Simulation summary

LiBiS2 (R-3m), -1.5% biaxial strain in the (0001) plane / hybrid DFT (HSE06) / calculated minimum vertical band gap: 2.114 eV
ordered Sr2AsCl0.5Br0.5 (P2/m), +2% biaxial strain in the (100) plane, other dimensions held / rev-vdW-DF2 / strain energy E_s: 6.288 meV atom⁻¹ / avg. in-plane stress (+ = tension): 1.501 GPa
SrYZn (P4/nmm) / MACE-MPA-0 (machine-learned potential) (remark: without LO-TO splitting) / highest Γ-point phonon frequency: 129 cm-1
SrTiPt2Ga (I-4m2), -1.5% biaxial strain in the (001) plane / LAK / density of states N(E) averaged over approximately E_F ± 0.2 eV: 0.896 states/eV per atom / strain energy E_s: 4.276 meV atom⁻¹ / avg. in-plane stress (+ = tension): -2.183 GPa
rock-salt AlP (Fm-3m) / DFT (LDA) / heat of formation: -0.39 eV atom⁻¹ [measured: AlP (F-43m): formation enthalpy = -160 kJ/mol]
SnO2 (Pbca), +0.5% biaxial strain in the (001) plane / hybrid DFT (HSE06) / atomic volume: 10.9 A^3/atom [measured: unstrained SnO2 (P42/mnm): volume = 11.92 Å³/atom (diffraction)]
TaNi6Cd (P4/mmm) / MACE-MPA-0 (machine-learned potential) (remark: without LO-TO splitting) / highest Γ-point phonon frequency: 243 cm-1
Pt3RhCu2Al6 (I4mm), +2% biaxial strain in the (001) plane / PET-OMat-S (machine-learned potential) / softest optical mode frequency at q = 0 (negative if unstable): 21.95 cm-1
SrSiF6 (R-3) / r2SCAN+D3(BJ)-ATM / total (electronic + ionic) dielectric constant: 5.5
CsSnP (R3m) / DFT-PBEsol / softest optical mode frequency at q = 0 (negative if unstable): 67.54 cm-1
YTlTe2 (R-3m) / DFT-PBEsol / atomic volume: 32.9 A^3/atom
ZrVSe4 (C2/m) / rVV10 / density of states N(E) averaged over approximately E_F ± 0.2 eV: 0.559 states/eV per atom / spin polarization near the Fermi level: 76.67 % / Voigt–Reuss–Hill shear modulus: 20.51 GPa / aggregate Young's modulus Y (VRH): 52.08 GPa / maximum site-projected spin moment: 1.248 μ_B / Poisson's ratio (Hill): 0.270
MoNi (P4/mmm) / DFT-PBEsol / c13: 221.9 GPa / c33: 321.1 GPa / c44: 155.4 GPa / free-carrier plasma energy averaged over all directions: 6.937 eV / Drude ħω_p (ab-plane component): 7.429 eV / free-carrier plasma energy in the c direction: 5.830 eV
ordered ZnS0.25Se0.75 (Pmmm) / DFT (r2SCAN) / softest optical mode frequency at q = 0 (negative if unstable): -84.90 cm-1
ordered Zn0.5Cd0.5Se (Pmc2_1) / hybrid DFT (HSE06) / calculated minimum vertical band gap: 1.833 eV [measured: Zn0.5Cd0.5Se (alloy, F-43m): band gap = 2.1 eV (experimental value quoted from Adachi's 2009 compilation)]
Ti4CAs2N (P-3m1), on the lattice of Ti4CSb2N / r2SCAN+SOC / density of states N(E) averaged over approximately E_F ± 0.2 eV: 0.557 states/eV per atom
Li2TlSbO4 (I-42m) / HISS+SOC / conduction-band effective mass: 0.84 m_0
ZrS2 (P6_3mc), -1.5% biaxial strain in the (0001) plane / DFT (LDA) / strain energy E_s: 5.330 meV atom⁻¹ / avg. in-plane stress (+ = tension): -2.756 GPa
Ca2Mg2Se3S (Amm2) / hybrid DFT (HSE06) / maximum phonon frequency at Γ (simulation cell): 355.6 cm-1
LiAgAl2Se4 (I-42m) / BEEF-vdW / heat of formation: -0.85 eV atom⁻¹
ScAlO3 (R-3c) / DFT (r2SCAN) / heat of formation: -3.48 eV atom⁻¹
Hf2ZrS2Te2Se2 (C2/m) / rMS-RPBEl (remark: doubtful: it includes the strain energy of another functional's geometry) / energy relative to the composition-weighted average of Hf2ZrS2Se4 and Hf2ZrS2Te4 in their C2/m forms: 4.600 meV atom⁻¹
ordered In0.5Ga0.5AsO4 (P-1) / DFT (LDA) / calculated minimum vertical band gap: 0.661 eV
CdY2Ag (Fm-3m) / DFT-PBEsol / atomic volume: 24.0 A^3/atom